With a hybrid's calculation of manganese's light (HSE06 ΔSCF on r2SCAN+U's structure, scaled to measurement), we obtain for orthorhombic CaI3Tl [Cmcm, no. 63] an energy of Mn²⁺'s emission of 2.07 eV.

Calculations on hexagonal CuPrSi [P6_3/mmc, no. 194] with r²SCAN yield an energy of the cheapest swap of two unlike atoms of 0.77 eV.

Calculations on ZnMn2F6 [P42/mnm] with r2SCAN+U yield a mean surface energy of the equilibrium shape of 0.61 J/m², a share of the equilibrium shape on its main form of face of 46 %, a flatness of the equilibrium shape of 1, an elongation of the equilibrium shape of 1.045, a sphericity of the equilibrium shape of 0.93 and a formation energy of a 5 nm particle of -2.772 eV per atom.

With r2SCAN+rVV10, we obtain for monoclinic Sn4(CO3)Br6·H2O [P2_1/m, no. 11] a computed band gap of 2.84 eV.